Formula  Symmetry  Case  Method  Remark  Result  expt.
Sb2SnTe4  -  freestanding sheet  PBE  -  electron affinity 4.3 eV  -
monoclinic GaLuO3  C2/m  (001) surface, 17.9 Å film  PBEsol  -  electron affinity 4.8 eV  -
hexagonal Cl6CsMg2Rb  P-6m2  -  HSE06  -  calculated band gap 6.3 eV  -
NaCl-type SSr  -  (001) surface, 12.1 Å film  HSE06  -  ionization potential 5.2 eV  -
rhombohedral ordered AlAs0.5Sb0.5  R3m  neutral Al vacancy defect (Vac(Al)) (next to 1 As and 3 Sb), 28-atom cell, from the pure elements  PBE  doubtful  formation energy 2.3 eV  -
monoclinic MoReS2Te2  Cm  -  PBE+D3(BJ)  -  density of states within about 0.2 eV of the Fermi level 0.440 states/eV per atom  -
monoclinic HfS4Se2Sn2  Cm  freestanding sheet, 2 layers  GLLB-SC  -  calculated band gap 1.2 eV  -
orthorhombic CoPtSi2  Pmc21  -  r2SCAN  -  volume 13 Å³/atom  -
rhombohedral AgBrClNa  R3m  neutral Br antisite on the Ag site (Br(Ag)), 28-atom cell, from the pure elements  PBEsol  -  formation energy 0.9 eV  -
Mo4GaSe4S4  Cm  neutral Mo vacancy (next to 3 Mo, 3 S and 3 Se), 26-atom cell  PBEsol  -  net spin moment of the cell 0.882 μB; largest spin moment on one atom 0.167 μB  -
CaF2-type NiSi2  -  Co at the Ni position (Co(Ni)), 12.5% Co  PBEsol  -  lattice constant a 5.371 Å; mean distance from the doped site to its 8 nearest neighbours 2.298 Å; change in volume per atom -1.117 %  -
orthorhombic Cd2HgSTe2  Imm2  (010) surface, 6.7 Å film  PBEsol  -  surface energy 0.3 J/m2  -
monoclinic ordered Bi2Se0.5Te2.5  P2/m  -  PBE+D3(BJ)  -  lattice constant a 7.496 Å; lattice constant b 4.330 Å; lattice constant c 10.40 Å; density 7.857 g/cm³; mean distance to the nearest neighbour 3.068 Å; β of the conventional cell 103.4 °  -
anatase O2Ti  -  -  PBE  -  volume 12 Å³/atom  volume = 11.36 Å³/atom (diffraction)
trigonal PtS6Sn2  P-3m1  -  PBE  -  calculated widest gap near the Fermi level 0.617 eV; calculated gap between filled and empty levels 0.617 eV  -
monoclinic CdPTe3  C2/m  -  PBE+D3(BJ)  -  formation energy 0.0 eV/atom  -